DFT results

Crystal & Space group & Case & Method & Remark & Result & expt. \\
\hline
trigonal WMo2S2Se2Te2 & P3m1 & (0001)-plane biaxial strain: -3% & r²SCAN+D3(BJ) & - & mean atomic volume 20.6 A^3/atom & - \\
tetragonal ZrCrCu & P4/nmm & - & r²SCAN & not the ground state; doubtful & mean atomic volume 15.2 A^3/atom & - \\
HfV3C3Si & R3m & - & mBEEF & - & near-Fermi-level density of states (DOS, window half-width ≈ 0.2 eV) 0.628 states/eV per atom & - \\
ε-FeSi & P213 & -4.5% biaxial strain in the (110) plane, other dimensions held & HSEsol & - & photon energy at which the absorption coefficient reaches 10 μm⁻¹ 1.405 eV; optical reflectance for 589 nm light 44.34 %; n(589 nm) 4.582; 589 nm extinction coefficient 1.331; n(193 nm) 2.893; 193 nm extinction coefficient 1.761 & - \\
C10H14MgN4O8 & P-1 & at 1 GPa & r²SCAN+rVV10 & doubtful & conduction-band effective mass 2.46 mₑ & - \\
tetragonal ordered Mg0.4Cd0.6Se & I-4m2 & - & HSE06 & - & mean atomic volume 27.9 A^3/atom & - \\
orthorhombic NbMoIr2Co4 & Amm2 & - & r²SCAN & - & polycrystalline longitudinal elastic wave velocity v_l 5.769 km/s; polycrystalline transverse sound velocity 3.225 km/s; θ_D^el 456.0 K & - \\
tetragonal BaVO2H & P4/mmm & - & HSE06 & - & calculated band gap E_g 2.35 eV & - \\
monoclinic MgSbTe2Cl & C2/m & - & r²SCAN & - & directionally averaged hole effective mass (harmonic mean) 0.450 mₑ; polycrystalline shear modulus in the Voigt-Reuss-Hill approximation 14.62 GPa; E_Hill 36.03 GPa; Poisson's ratio from the Hill-averaged bulk and shear moduli 0.232; polycrystalline longitudinal elastic wave velocity v_l 3.003 km/s & - \\
tetragonal Lu4Pd5In & P4/mmm & lattice parameters set to Sc4Pd5In values & HSE06 & - & calculated band gap E_g 0.00 eV & - \\
tetragonal La3Mg4Y & P4/mmm & - & GGA-PBEsol & - & bulk elastic modulus 38 GPa & - \\
Hf2TaTiO8 & C222 & - & GGA-PBEsol & - & near-Fermi-level density of states (DOS, window half-width ≈ 0.4 eV) 0.396 states/eV per atom; near-E_F spin polarization 48.66 %; maximum atom-resolved spin moment 0.469 μB & - \\
monoclinic Ba2SrWO6 & C2/m & (010)-plane biaxial strain: +1.5% & r²SCAN & - & mean atomic volume 16.2 A^3/atom & - \\
orthorhombic Mn3SnN & Cmcm & - & GGA-PBEsol & - & polycrystalline longitudinal elastic wave velocity v_l 5.159 km/s; polycrystalline transverse sound velocity 2.406 km/s; θ_D^el 351.6 K & - \\
tetragonal Ta5Nb4 & I4/mmm & - & PET-OMat-S (machine-learned potential) & - & min. optical phonon freq. at Γ (imag. as negative) 79.62 cm⁻¹ & - \\
orthorhombic Mg2Cd3S3Se2 & Imm2 & uniaxial ε_[001] = +1%, ε_⊥ = 0 & PBEsol0 & - & calculated band gap E_g 2.86 eV & - \\
monoclinic C9H3Br2NO2S & C2/c & - & r²SCAN+D3(BJ) & - & mean atomic volume 13.6 A^3/atom & - \\
orthorhombic CrRh & Pmma & under +1.8% shear between [010] and [001] & GGA-PBEsol & - & near-Fermi-level density of states (DOS, window half-width ≈ 0.2 eV) 1.000 states/eV per atom; average v_F 3.495 10⁵ m/s; strain energy 1.583 meV per atom; shear stress 2.239 GPa & - \\
tetragonal Pt8Li & I4/mmm & - & LDA & - & formation enthalpy -0.18 eV per atom & - \\
monoclinic Sn4Ge4SeSTe6 & Pm & (001)-plane biaxial strain: +2% & PET-OMAD-S (machine-learned potential) & - & strain energy 0.621 meV per atom; mean in-plane normal stress in the tension-positive convention 0.411 GPa & - \\
orthorhombic ZnSiBiSb & I212121 & - & r²SCAN & - & min. optical phonon freq. at Γ (imag. as negative) 45.89 cm⁻¹ & - \\
triclinic CH8N4O4Te & P-1 & - & RS-DDH & - & calculated band gap E_g 6.10 eV & - \\
Mg4Ta2O9 & P3 & - & GGA-PBEsol & - & mass density 6.063 g cm⁻³; average nearest-neighbor distance 1.947 Å; a-axis length 5.183 Å; lattice constant c 14.20 Å & - \\
monoclinic Mg4In4Al & Cm & - & PET-OMAD-S (machine-learned potential) & without LO-TO splitting & highest optical phonon frequency at Γ 213 cm⁻¹ & - \\
monoclinic Mn3FePt4 & P2/m & - & PET-OMat-S (machine-learned potential) & without LO-TO splitting & highest optical phonon frequency at Γ 236 cm⁻¹ & - \\
tetragonal Ba2Sc2O5 & P4/mmm & - & HSE06 & doubtful & directionally averaged hole effective mass (harmonic mean) 1.155 mₑ & - \\
monoclinic C20H14S2 & P21/c & at p = 2 GPa & PET-OMat-S+D3(BJ) (machine-learned potential) & doubtful: it relaxed to a cell whose proportions differ from the given one's by over 8% & mean atomic volume 8.8 A^3/atom & C20H14S2 (P21/c) at ambient pressure: volume 10.11 Å³/atom (93 K, diffraction) \\
tetragonal Fe2MnPdNi4 & P4/mmm & - & GGA-PBEsol & without LO-TO splitting & highest optical phonon frequency at Γ 293 cm⁻¹ & - \\
Mn4Fe2InGa & Pmmm & on the lattice of Mn4Fe2AlGa & GGA-PBEsol & - & near-Fermi-level density of states (DOS, window half-width ≈ 0.2 eV) 0.814 states/eV per atom; near-E_F spin polarization 2.74 %; maximum atom-resolved spin moment 2.057 μB & - \\
epsilon-MoO3 & - & under +4.5% shear between [100] and [010] & r²SCAN+rVV10 & - & photon energy at which the absorption coefficient reaches 10 μm⁻¹ 3.353 eV; optical reflectance for 589 nm light 20.54 %; n(589 nm) 2.658; 589 nm extinction coefficient 0.000; n(193 nm) 1.613; 193 nm extinction coefficient 1.302 & unstrained MoO3 (Pnma): refractive index 2.3 \\
monoclinic ZnTlGaSe2Te2 & C2 & lattice parameters set to ZnInGaSe2Te2 values & HSE06 & - & calculated band gap E_g 0.89 eV & - \\
hexagonal SrHOCl & P63mc & (11-20)-plane biaxial strain: +1.5% & PBEsol+D3 & - & calculated band gap E_g 4.80 eV & - \\